[HSE06+D3(BJ)] SbOCl2Br in C2/m: wavenumber of the lowest-lying optical phonon at the Brillouin zone centre (negative if imaginary) = 39.16 cm^-1
[r²SCAN] Si4C3Ge in P-43m, at 6 GPa (remark: without LO-TO splitting): highest Γ-point phonon frequency = 688 cm^-1
[PET-OMAD-S (machine-learned potential)] KBaYWO6 in F-43m (remark: without LO-TO splitting): highest Γ-point phonon frequency = 850 cm^-1
[HSE06] Cs2Cd2SPo2 in C2/m, under uniaxial strain of +3% in the [001] direction, other dimensions fixed: calculated min. direct gap = 1.676 eV, strain energy = 2.009 meV/atom, uniaxial stress σ (positive in tension) = 0.543 GPa
[LDA] lead dioxide in Fm-3m: average volume per atom = 12.2 Å³ per atom [observed: PbO2 (P42/mnm): volume = 13.87 Å³/atom (diffraction)]
[PET-OMat-S (machine-learned potential)] InGa2P2As in I-4m2, biaxially strained by +3.6% in the (001) plane: average volume per atom = 24.5 Å³ per atom
[HSE06+D3(BJ)] MgAlBF8 in Cm: formation energy per atom = -3.40 eV/atom
[GGA-PBEsol] zircon-type ScVO4 in I41/amd, at 6 GPa: calculated min. direct gap = 2.650 eV [observed: ScVO4 (I41/amd) at ambient pressure: optical gap = 3.49 eV (77 K, lowest band of the luminescence excitation spectrum)]
[r²SCAN] Cd5OS4 in I-4m2: directionally averaged hole effective mass (harmonic mean) = 0.358 m_0
[HSE06] Au2Ag3 in C2/m: calculated bandgap energy = 0.00 eV
[r²SCAN] Ge4Si in C2/m: wavenumber of the lowest-lying optical phonon at the Brillouin zone centre (negative if imaginary) = 73.69 cm^-1, average lattice thermal conductivity at 300 K = 45.13 W/(m·K), isotropic average of the lattice thermal conductivity tensor at 300 K in the absence of isotopic disorder = 51.62 W/(m·K)
[LDA] Ta3NbCN3 in Pm: formation energy per atom = -1.27 eV/atom
[LDA] VHfTaC3 in Imm2: density of states within about 0.2 eV of the Fermi energy = 0.377 states/eV per atom
[GGA-PBEsol] Cs2TiF4Cl2 in C2/m, biaxially strained by +0.8% in the (001) plane: wavenumber of the lowest-lying optical phonon at the Brillouin zone centre (negative if imaginary) = 42.46 cm^-1, one-third of the trace of the high-frequency dielectric tensor = 2.382, long-wavelength index of refraction (isotropic average) = 1.544
[r²SCAN] GaB4P4Sb in I-4 (remark: without LO-TO splitting): highest Γ-point phonon frequency = 734 cm^-1
[HSE06] ReIr5 in Cmmm: θ_D from elastic constants = 459.2 K
[HLE17] AlB4P4Sb in I-4: directionally averaged hole effective mass (harmonic mean) = 0.427 m_0
[PET-MAD-S 1.6 (machine-learned potential)] MgLiN in P4_2/mmc: average volume per atom = 11.5 Å³ per atom
[PBEsol+DMFT] TiCo4Ag3 in I4/mmm: max. long-lived d moment (PM state) = 1.000 μ_B, largest unscreened (instantaneous) d-shell local moment = 1.637 μ_B, effective mass enhancement = 3.230
[PBEsol+DMFT] YCoIn2 in Cmcm: max. long-lived d moment (PM state) = 0.305 μ_B, largest unscreened (instantaneous) d-shell local moment = 1.442 μ_B, effective mass enhancement = 1.301
[GGA-PBEsol] MgAsO3 in R-3 (remark: doubtful: two programs disagree under PBEsol): static ε_r = 123.8
[r²SCAN] Sn2Ge3C in Cm (remark: without LO-TO splitting): highest Γ-point phonon frequency = 610 cm^-1
[r²SCAN] In2Te in Cmcm, +2% biaxial strain in the (100) plane, other dimensions held: density of states within about 0.2 eV of the Fermi energy = 0.354 states/eV per atom, strain energy = 4.925 meV/atom, mean in-plane stress (negative in compression) = 1.177 GPa
[r²SCAN] Be2Cd3S3Te2 in R3m: calculated density = 4.812 g/cm3, nearest-neighbor distance averaged over all atoms = 2.401 Å, lattice parameter along the a axis = 4.068 Å, lattice parameter c = 51.05 Å, ⟨d_NN⟩ (Be site, 4-fold coordination) = 2.402 Å